Simulation summary

We ran GW (G0W0 from r2SCAN) on Sr₃Sb₂O₈ (R3̄m) and found that its calculated bandgap is 5.10 eV. When HfTi₄C₅ (R3̄m) (uniaxially strained by +3% along [112̄0]) is calculated with PET-OMat-S (machine-learned potential), the E_strain is 11.37 meV atom⁻¹ and the uniaxial normal stress (compression negative) is 11.47 GPa. We ran r2SCAN+D3(BJ) on C₄H₄N₈ (P2₁/c) (at 4 GPa) and found that its mean atomic volume is 8.6 A^3/atom. As measured, C4H4N8 (P21/c) at ambient pressure has a volume of 10.39 Å³/atom (93 K, diffraction). When CoPd2 (Cmcm) (spins up-down-up-down) is calculated with PBEsol, the density of states within about 0.4 eV of the Fermi energy is 1.714 states/eV per atom, the highest spin moment of any atom is 1.815 μ_B and the total energy relative to the calculation initialised with parallel magnetic moments is 279.1 meV per Co atom.